formula & symmetry & case & functional & remark & result & experimental value \\
\hline
(10$\bar{1}$0) IrMn$_5$ surface & P$\bar{6}$2m & thickness t = 7.6 Å & HSE06 & - & average DOS within approximately ±0.2 eV of the Fermi level 0.628 states/eV per atom & - \\
Sc$_3$Se & Cmcm & - & HSE06 & - & average DOS within approximately ±0.2 eV of the Fermi level 0.722 states/eV per atom & - \\
(100) PbPd$_2$Ce$_2$ surface & P4/mbm & thickness t = 7.8 Å & HSEsol & - & average DOS within approximately ±0.2 eV of the Fermi level 0.978 states/eV per atom & - \\
AlTa & P6$_3$/mmc & - & HSE06 & - & average DOS within approximately ±0.2 eV of the Fermi level 0.346 states/eV per atom; mean magnitude of the group velocity on the Fermi surface 7.267 10⁵ m/s & - \\
PtB & - & (11-20) film, ~9 Å thick, outermost Pt replaced by Pd & r2SCAN & doubtful & average DOS within approximately ±0.2 eV of the Fermi level 0.285 states/eV per atom & - \\
Zr2MoN3 & C2/m & (100) surface, 17.1 Å film & PBEsol & - & average DOS within approximately ±0.2 eV of the Fermi level 0.347 states/eV per atom & - \\
AlAu & Pnma & - & PBEsol & - & average DOS within approximately ±0.2 eV of the Fermi level 0.236 states/eV per atom & - \\
TaTi4C5 & I4/m & - & PBEsol & - & average DOS within approximately ±0.2 eV of the Fermi level 0.224 states/eV per atom; polycrystalline shear modulus in the Voigt-Reuss-Hill approximation 208.2 GPa; Hill-averaged Young's modulus 501.8 GPa; elastic stiffness coefficient c$_{11}$ 579.4 GPa; elastic stiffness coefficient c$_{12}$ 142.9 GPa; elastic stiffness coefficient c$_{13}$ 127.8 GPa & - \\
Sr4Au2N & I4/mmm & (100) surface, 10.1 Å film & PBEsol & doubtful & average DOS within approximately ±0.2 eV of the Fermi level 0.486 states/eV per atom & - \\
Au$_4$Ca$_3$Ge$_2$ & C2/m & - & r2SCAN & - & average DOS within approximately ±0.2 eV of the Fermi level 0.419 states/eV per atom & - \\
YRu4Sn6 & I-42m & (001) surface, 9.8 Å film & r2SCAN & - & average DOS within approximately ±0.2 eV of the Fermi level 0.592 states/eV per atom & - \\
UB2C & Pmma & - & HSE06 & - & average DOS within approximately ±0.2 eV of the Fermi level 0.662 states/eV per atom & - \\
(100) Ni$_8$PtCo$_4$ surface & C2/m & thickness t = 7.8 Å & PBEsol & - & average DOS within approximately ±0.2 eV of the Fermi level 1.345 states/eV per atom; spin polarization near the Fermi level -70.07 %; largest on-site spin moment 1.971 μB & - \\
(100) Fe$_4$YbGe$_2$ surface & P4$_2$/mnm & thickness t = 3.5 Å & r2SCAN & 4f moments left out & average DOS within approximately ±0.2 eV of the Fermi level 0.523 states/eV per atom; spin polarization near the Fermi level -13.68 %; largest on-site spin moment 2.822 μB & - \\
Ba & - & (0001) film, ca. 14 Å thick & LDA+U & - & average DOS within approximately ±0.2 eV of the Fermi level 1.771 states/eV per atom & - \\
(110) In$_3$Cu surface & P2$_1$/m & thickness t = 10.6 Å & r2SCAN+D4 & doubtful & average DOS within approximately ±0.2 eV of the Fermi level 0.364 states/eV per atom & - \\
AlFe & Imma & - & PBEsol & - & average DOS within approximately ±0.2 eV of the Fermi level 0.832 states/eV per atom; mean magnitude of the group velocity on the Fermi surface 2.825 10⁵ m/s; spin polarization near the Fermi level -33.29 %; largest on-site spin moment 1.768 μB & AlFe (Pm-3m): ordered moment 0 μB (for Fe) \\
(10$\bar{1}$1) Sn$_4$Ni$_3$ surface & R$\bar{3}$m & thickness t = 10.5 Å & PBEsol & - & average DOS within approximately ±0.2 eV of the Fermi level 0.547 states/eV per atom & - \\
(010) Ga$_2$Ni$_4$Y$_2$Sr surface & C2/m & thickness t = 4.1 Å & r2SCAN & - & average DOS within approximately ±0.2 eV of the Fermi level 0.570 states/eV per atom & - \\
(10$\bar{1}$0) Al$_3$Ni$_2$IrY$_3$ surface & P$\bar{6}$2m & thickness t = 18.1 Å & HSE06 & - & average DOS within approximately ±0.2 eV of the Fermi level 0.669 states/eV per atom & - \\
(10$\bar{1}$0) Co$_3$Sc$_2$Si surface & P6$_3$/mmc & thickness t = 4.3 Å & PBEsol+SOC & - & average DOS within approximately ±0.2 eV of the Fermi level 1.070 states/eV per atom; largest on-site spin moment 0.993 μB; largest orbital moment magnitude on any atom 0.094 μB & - \\
(100) AlRh$_5$ surface & Cmmm & thickness t = 11.3 Å & r2SCAN & - & average DOS within approximately ±0.2 eV of the Fermi level 1.248 states/eV per atom & - \\
(010) Au$_3$Ge$_2$ surface & P$\bar{1}$ & thickness t = 21.0 Å & HSE06 & - & average DOS within approximately ±0.2 eV of the Fermi level 0.293 states/eV per atom & - \\
(100) ZrHf$_4$C$_2$N$_3$ surface & C2/m & thickness t = 4.7 Å & PBEsol & - & average DOS within approximately ±0.2 eV of the Fermi level 0.515 states/eV per atom & - \\
Sc2FeCo3 & - & (10-10) film, about 8 Å thick (on the ordered crystal's own axes), with Nb for the outermost Sc & r2SCAN & - & average DOS within approximately ±0.2 eV of the Fermi level 1.035 states/eV per atom; spin polarization near the Fermi level -34.56 %; largest on-site spin moment 2.716 μB & - \\
Nb5AlSn2 & I4/mcm & (101) surface, 4.6 Å film & HSE06 & - & average DOS within approximately ±0.2 eV of the Fermi level 0.579 states/eV per atom & - \\
(110) Cr$_2$WTiN$_2$ surface & P4mm & thickness t = 8.3 Å & LDA & - & average DOS within approximately ±0.2 eV of the Fermi level 0.491 states/eV per atom & - \\
NiRuMo$_2$ & I4/mmm & - & HISS & - & average DOS within approximately ±0.2 eV of the Fermi level 0.391 states/eV per atom; mean magnitude of the group velocity on the Fermi surface 8.557 10⁵ m/s & - \\
Pt$_4$Ta$_3$ & - & (110) film, ~7 Å thick, outermost Ta replaced by Nb & PBEsol & - & average DOS within approximately ±0.2 eV of the Fermi level 0.652 states/eV per atom & - \\
(101) CuZr$_4$As surface & P4/mcc & thickness t = 6.2 Å & r2SCAN+SOC & - & average DOS within approximately ±0.2 eV of the Fermi level 1.149 states/eV per atom & - \\
Y$_2$MgCa & - & (110) film, thickness t ≈ 8 Å (ordered-cell indices) & HSE06 & - & average DOS within approximately ±0.2 eV of the Fermi level 0.910 states/eV per atom & - \\
(100) Ga$_2$In$_2$Mg$_7$ surface & C2/m & thickness t = 6.8 Å & PBEsol & - & average DOS within approximately ±0.2 eV of the Fermi level 0.473 states/eV per atom & - \\